At the DFT-PBE level, tetragonal MnPd2Sb in P4/mmm, tetragonal (antiferromagnetic order between adjacent (001) planes) shows a density of states N(E) averaged over approximately E_F ± 0.4 eV of 0.499 states/eV per atom, a highest spin moment of any atom of 3.807 μ_B and an E − E_FM (FM-initialized reference) of -153.4 meV per Mn atom. Measurements on MnPd2Sb (Fm-3m) find an ordered moment of 4.4 μB (for Mn, magnetic and neutron diffraction study).